Computed values

Calculations on BaMgIn₃ in I4̄m2 (at 1 GPa) with MN15-L yield a density of states within about 0.2 eV of the Fermi energy of 0.329 states/eV per atom.

Calculations on Cu₃Pd₃In₂SnSb in Pm (+1.5% biaxial strain in the (001) plane, other dimensions held) with PBEsol (remark: doubtful) yield an E_strained − E_unstrained of 5.968 meV atom⁻¹.

Calculations on MnPd5Si in P4/mmm with TPSS yield a calculated band gap of 0.00 eV.

With r²SCAN, we obtain for Sb4GaN4As in I-4m2 a reflectivity at 589 nm of 37.40 %, an optical constant n at 589 nm of 2.688 and an extinction coefficient at 193 nm of 1.720.

Calculations on ordered Cd₀.₁₂₅Mg₀.₈₇₅S₀.₇₅Se₀.₂₅ in P3m1 with HSE06 yield a lattice constant a of 4.077 angstrom, a c-axis lattice parameter of 26.52 angstrom, a crystallographic density D_x of 2.752 g/cm³ and an average nearest-neighbor distance ⟨d_NN⟩ of 2.470 angstrom.

With PET-OMat-S (machine-learned potential), we obtain for Y₄TiP₅ in I4/m an elastic stiffness c44 of 40.72 GPa, a ν_H of 0.237, a polycrystalline longitudinal sound velocity of 6.183 km s⁻¹, a polycrystalline transverse sound velocity of 3.631 km s⁻¹ and a Debye temperature (elastic) of 433.2 K.

Calculations on ordered Ga₀.₆Al₀.₄As₀.₈Sb₀.₂ in Cm with PET-OMat-S (machine-learned potential) yield an E_form of -0.33 eV/atom.

Calculations on Ir6CoSi7 in P4/mmm with r²SCAN yield an E_form of -0.30 eV/atom.

Calculations on LiLu2NbO6 in P21/c (on the lattice of LiLa2NbO6) with PBEsol (remark: doubtful) yield a hole effective mass (harmonic mean over directions) of 3.228 m_0.

Calculations on SrIr₂P₂ in I4/mmm (-1.5% uniaxial strain along [110]) with HSE06 yield an average volume per atom of 18.3 Å^3/atom.

With TASK, we obtain for ordered AlAs₀.₈Sb₀.₂ in Imm2 (+3.6% biaxial strain in the (001) plane) a calculated band gap of 1.91 eV.

Calculations on Co4Al3Ge in Pmmm (-2% uniaxial strain along [001]) with PBEsol+DMFT yield a maximum PM-phase persistent d-shell moment of 0.216 Bohr magnetons, a largest instantaneous d-shell moment m_inst of 1.341 Bohr magnetons and a ratio of the quasiparticle effective mass to the band mass of 1.468.

With LDA+U, we obtain for monoclinic wolframite-type CuWO₄ in P2/c (remark: not the ground state) a total magnetic moment per atom of 0.17 Bohr magnetons per atom.

Calculations on a sheet of ScGeBiTe₄ (+1.5% biaxial strain in its plane) with PBEsol yield a hole effective mass (harmonic mean over directions) of 0.517 m_0, an E_strained − E_unstrained of 3.004 meV atom⁻¹ and a mean normal membrane stress (tension positive) of 1.505 N/m.

With PBEsol, we obtain for TiVPd₄ in C2/m (remark: without LO-TO splitting) a highest optical phonon frequency at Γ of 268 cm-1.

With PBEsol+DMFT, we obtain for Ti4MoC2N3 in R3m a maximum PM-phase persistent d-shell moment of 0.193 Bohr magnetons, a largest instantaneous d-shell moment m_inst of 1.677 Bohr magnetons and a ratio of the quasiparticle effective mass to the band mass of 1.147.

Calculations on CdZr₃Se in Cmcm with r²SCAN yield an average volume per atom of 22.3 Å^3/atom.

Calculations on Li3VO4 in I-42m with MACE-MPA-0 (machine-learned potential) yield an average volume per atom of 11.2 Å^3/atom. When Li3VO4 (Pmn21) is measured, the volume is 10.65 Å³/atom (diffraction).

With HSE06, we obtain for C15 PuPt₂ a calculated band gap of 0.00 eV. Experimentally, it has a band gap of 0 eV (MgCu2 type, metallic, no gap).

Calculations on Mg₅Sn₃ in P4/mmm with PET-OMat-S (machine-learned potential) yield a bulk elastic modulus of 42 GPa.

With r²SCAN, we obtain for chalcopyrite CuAlS2 in I-42d an onset energy of strong light absorption (abs. coeff. 10/μm) of 3.418 eV, a reflectivity at 589 nm of 20.76 %, an optical constant n at 589 nm of 2.674, an extinction coefficient at 589 nm of 0.000, an optical constant n at 193 nm of 2.708 and an extinction coefficient at 193 nm of 0.999. As measured, it has a refractive index of 2.4 (chalcopyrite).

Calculations on PNO₂F₆ in C2/m (+1% biaxial strain in the (001) plane) with BLYP+D3(BJ) (remark: doubtful) yield a hole effective mass (harmonic mean over directions) of 7.518 m_0.

Calculations on Ti₅CrSn₂O in Cm with PBEsol yield an E_form of -0.83 eV/atom.

With LDA, we obtain for GaBNSb in P3m1 (on the lattice of AlBNSb) a density of states within about 0.4 eV of the Fermi energy of 0.149 states/eV per atom.